HfZrNb2O8 in P-4m2 / SevenNet-0 (machine-learned potential) (remark: without LO-TO splitting) / highest-frequency Γ mode without LO–TO splitting: 545 1/cm
CuFeRe<sub>2</sub> in #25 / DFT (PBE) / longest Cu–neighbour distance in the first coordination sphere: 2.716 Å
W<sub>3</sub>S<sub>5</sub>Se in #8, +3% biaxial strain in the (001) plane / r2SCAN+D3(BJ)-ATM (remark: without LO-TO splitting) / highest-frequency Γ mode without LO–TO splitting: 417 1/cm
rutile-type zinc difluoride / DFT (PBEsol) / average volume per atom: 11.6 Å³/atom; vs experimental value: volume = 11.55 Å³/atom (diffraction)
AlIn<sub>3</sub>N<sub>2</sub>As<sub>2</sub> in #35, on the lattice of In3AlN2P2 / DFT (PBE) / density of electronic states g(E) within roughly 0.2 eV on either side of the Fermi level: 0.141 states/eV per atom
Ir<sub>7</sub>GeSi in #156 / DFT (PBE) / ρ<sub>calc</sub>: 17.42 g/cm³ / mean NN distance: 2.457 Å / cell length a: 4.242 Å / unit-cell edge length c: 8.845 Å / average distance from the Ir site to the atoms in its nearest-neighbour shell: 2.829 Å
Al<sub>2</sub>W<sub>3</sub>Ti<sub>3</sub>C<sub>4</sub> in #156, on the lattice of Zr3W3Al2C4 / DFT (LDA) / theoretical bandgap energy: 0.00 eV
strontium hydride fluoride (SrHF) in #216, -0.75% biaxial strain in the (001) plane / PET-OMAD-S+D3(BJ) (machine-learned potential) / elastic strain energy: 0.569 meV per atom / average in-plane stress (σ<sub>xx</sub> + σ<sub>yy</sub>)/2 (tensile > 0): -0.782 GPa
Ge<sub>2</sub>ZrSiO<sub>6</sub> in #25 / DFT (PBEsol) / ρ<sub>calc</sub>: 4.934 g/cm³ / mean NN distance: 1.862 Å / cell length a: 3.807 Å / b-axis length: 7.170 Å / unit-cell edge length c: 4.446 Å / average nearest-neighbor distance at the 5-coordinate Si site: 1.785 Å
Hf2V3N5 in R-3m, +0.8% biaxial strain in the (0001) plane / DFT (PBEsol) / out-of-plane strain normal to (0001): -0.742 %
Sr<sub>2</sub>Cl<sub>2</sub>BrI in #160, +3.6% biaxial strain in the (0001) plane / DFT (PBE) / electron effective mass: 0.35 m₀
InLi<sub>3</sub> in #225, on the lattice of Li3Cd / SCAN / density of electronic states g(E) within roughly 0.2 eV on either side of the Fermi level: 0.377 states/eV per atom / mean Fermi velocity ⟨v<sub>F</sub>⟩: 8.934 10⁵ m/s
hafnium zirconate (HfZrO<sub>4</sub>), 2D sheet, +2% uniaxial strain in its plane, at right angles to a shortest lattice vector / DFT (PBEsol) / E<sub>vac</sub> − E<sub>CBM</sub>: 3.42 eV
BiLi<sub>6</sub>KO<sub>6</sub> in #166 / revPBE+D3(BJ) / electron effective mass: 0.52 m₀
Ti<sub>2</sub>ZrBa<sub>3</sub>O<sub>9</sub> in #99, -0.5% uniaxial strain along [001] / AM05 / theoretical bandgap energy: 1.77 eV
HfCo2Si in P4/mmm, +1% uniaxial strain along [110], other dimensions held / rev-vdW-DF2 / density of electronic states g(E) within roughly 0.2 eV on either side of the Fermi level: 0.708 states/eV per atom
t-zirconium oxide, +3.6% biaxial strain in the (001) plane, other dimensions held / DFT (PBEsol) / theoretical minimum direct band gap: 3.495 eV; vs experimental value: ZrO2 (tetragonal, P42/nmc): smallest direct gap = 5.87 eV (film, nanostructure, 5 nm layers in Al2O3 nanolaminate, Al2O3 absorption subtracted, optical transmission and reflection)
diamond cubic elemental silicon / DFT (LDA) / Hill shear modulus: 65.85 GPa / Hill-averaged Young's modulus: 161.0 GPa / stiffness matrix element C11: 164.0 GPa / stiffness matrix element C12: 63.12 GPa / stiffness matrix element C44: 78.72 GPa; vs experimental value: shear modulus = 68.1 GPa (isotropic-solid value), Young's modulus = 169 GPa (single crystal, bulk crystal), C11 = 165.78 GPa (single crystal, 298 K), C12 = 64 GPa (single crystal, 300 K), C44 = 80 GPa (single crystal, 300 K)
indium(II) telluride (InTe), 2D sheet, on the lattice of InSe / MACE-MPA-0 (machine-learned potential) (remark: without LO-TO splitting) / highest-frequency Γ mode without LO–TO splitting: 210 1/cm
Ge2Al2Se5 in P-3m1 / DFT (LDA) / average volume per atom: 20.9 Å³/atom
ZnMgO<sub>2</sub> in #8, -1% uniaxial strain along [100] / DFT (PBEsol) / longest O–neighbour distance in the first coordination sphere: 1.994 Å / average lateral strain: 0.326 %
bismuth oxyselenide (Bi<sub>2</sub>O<sub>2</sub>Se) in #160 / PW91 (remark: doubtful: it includes the strain energy of another functional's geometry) / ΔE<sub>f</sub>: -0.73 eV/atom; vs experimental value: Bi2O2Se (I4/mmm): formation enthalpy = -437.7 kJ/mol, or -0.9072 eV/atom (298 K, temperature dependence of measured decomposition pressure)
CSi11 in P3m1 / DFT (LDA) / density of electronic states g(E) within roughly 0.4 eV on either side of the Fermi level: 0.080 states/eV per atom
In<sub>2</sub>Sc<sub>3</sub>N<sub>5</sub> in #139 / DFT (PBEsol) / cell length a: 3.209 Å / unit-cell edge length c: 22.89 Å / ρ<sub>calc</sub>: 6.120 g/cm³ / mean NN distance: 2.238 Å